First-principles data

Calculations on cubic LuLiCs2Cl6 in Fm-3m, cubic with DFT (PBE) yield a lowest optical phonon at the zone centre (negative if imaginary) of 47.39 cm⁻¹ and a mean electronic relative permittivity of 2.876.

With MACE-MPA-0 (machine-learned potential), we obtain for ScLuTa2O8 in P2 a lowest optical phonon at the zone centre (negative if imaginary) of 94.54 cm⁻¹.

With r2SCAN meta-GGA, we obtain for trigonal AlGa5N6 in P3m1, trigonal (under biaxial strain of +2.4% in the (0001) plane) a calculated band gap of 2.48 eV.

Calculations on rhombohedral VLi8O6 in R-3, rhombohedral (under biaxial strain of +1% in the (0001) plane) with DFT (PBE) yield a net magnetic moment of 0.07 μB per atom.

With rev-vdW-DF2, we obtain for PbZnBiCl in P-6m2 (-2% biaxial strain in the (0001) plane) a volume of 26.8 Å³ per atom.

With DFT (PBEsol), we obtain for L11 CuNi a net magnetic moment of 0.00 μB per atom.

With SCAN, we obtain for tetragonal dihafnium nitride in P42/mnm, tetragonal a density of states within about 0.2 eV of the Fermi level of 0.410 states/eV per atom.

With DFT (PBEsol), we obtain for cubic InPdLi2 in F-43m, cubic ([111] axis strained uniaxially by +0.75%) a volume of 15.7 Å³ per atom.

Calculations on tetragonal Hf2Ti3C2N3 in I4/mmm, tetragonal with DFT-LDA yield a volume of 10.4 Å³ per atom.

When Mg0.5Zn0.5O (alloy) is measured, the band gap is 4.5 eV (film, metastable solid solution). With GW (G0W0 from PBE), we obtain for MgZnO2 in R3m (+2% biaxial strain in the (10-10) plane) a calculated band gap of 3.03 eV.

Calculations on trigonal Cu2AuI3 in P3m1, trigonal ([11-20] axis strained uniaxially by -1.2%) with PBE+D4 yield a calculated band gap of 0.45 eV.

Calculations on hexagonal TiHfC2 in P-6m2, hexagonal with DFT (PBE) yield a density of states within about 0.2 eV of the Fermi level of 0.144 states/eV per atom.

With DFT (PBE), we obtain for orthorhombic vanadium monoselenide in Cmcm, orthorhombic a calculated band gap of 0.46 eV.

With DFT-LDA, we obtain for a 2D sheet of ReMoTe4 (remark: doubtful: it includes the strain energy of another functional's geometry) a formation energy of -0.03 eV per atom.

As measured, Ta2O5 (phase not stated) has a band gap of 4.0 eV (approximate). Calculations on orthorhombic tantalum pentoxide in Pmmn, orthorhombic with HSE06@PBE yield a calculated band gap of 4.00 eV.

Calculations on a sheet of SnMgO2 with HSEsol (remark: doubtful) yield an ionization potential of 4.42 eV.

With DFT (PBE), we obtain for orthorhombic Co5Fe3B4 in Amm2, orthorhombic ([010] axis strained uniaxially by +1%) a lattice constant a of 7.117 Å, a lattice constant b of 4.255 Å, a lattice constant c of 7.008 Å, a density of 7.909 g/cm³, a mean distance to the nearest neighbour of 2.100 Å and a shortest distance from Fe to its first shell of neighbours of 2.142 Å.

Measurements on unstrained Bi (R-3m) find a volume of 34.99 Å³/atom (4 K, diffraction). Calculations on Bi-IV in Cmce (-1% biaxial strain in the (001) plane) with DFT (PBE) yield a volume of 32.2 Å³ per atom.

With MS2, we obtain for Pb2HfTiO6 in P4mm a mean electron effective mass of 0.31 electron masses.

Calculations on a 2D sheet of GaBCO with SevenNet-l3i5 (machine-learned potential) (remark: without LO-TO splitting) yield a highest zone-center phonon frequency of 1005 cm⁻¹.

With DFT (PBEsol), we obtain for rhombohedral FeBiSc2O6 in R3, rhombohedral (under biaxial strain of +3% in the (11-20) plane) a volume of 12.5 Å³ per atom.

Calculations on alpha-cesium antimony chloride in P321, trigonal (under biaxial strain of -1.5% in the (11-20) plane) with SevenNet-0+D3(BJ) (machine-learned potential) yield an energy relative to the unstrained cell of 0.767 meV/atom and a mean in-plane stress, positive in tension of -0.243 GPa.

In experiments on NiK2O2 (I4/mmm), the volume is 20.06 Å³/atom (diffraction). With r2SCAN meta-GGA, we obtain for tetragonal NiK2O2 in I4/mmm, tetragonal a volume of 19.7 Å³ per atom.

With GFN1-xTB (tight binding), we obtain for monoclinic Ni3RuSi4 in Pm, monoclinic a volume of 14.2 Å³ per atom.

With DFT (PBE), we obtain for tetragonal SnGaCo2 in P4/mmm, tetragonal (remark: doubtful: the average over energy may be far from the value at the Fermi level itself, and can even change the other way) a density of states within about 0.2 eV of the Fermi level of 0.433 states/eV per atom and a spin polarisation near the Fermi level of 19.07 %.

Calculations on rhombohedral Ru4GeC3 in R3m, rhombohedral with DFT (PBE) yield a density of states within about 0.2 eV of the Fermi level of 0.701 states/eV per atom.

Calculations on rhombohedral Zn3Mg4O7 in R3m, rhombohedral with DFT (PBE) yield a hole mass (harmonic mean over directions) of 1.234 m_e.

Calculations on cubic BiFeSr2O6 in Fm-3m, cubic with DFT (PBEsol) (remark: not the ground state) yield a net magnetic moment of 0.29 μB per atom.

Calculations on tetragonal ReYSi in P4/nmm, tetragonal (keeping the YMnSi lattice) with DFT (PBE) yield a density of states within about 0.2 eV of the Fermi level of 0.825 states/eV per atom.

With PET-OMat-S (machine-learned potential), we obtain for hexagonal Ba3AgN in P63/mmc, hexagonal a volume of 36.4 Å³ per atom.

Calculations on hexagonal AlInSb2 in P-6m2, hexagonal with DFT (PBEsol) yield a calculated band gap of 0.00 eV.

Calculations on orthorhombic In7Au4Sb in Amm2, orthorhombic with vdW-DF2 (remark: doubtful) yield a density of states within about 0.4 eV of the Fermi level of 0.323 states/eV per atom.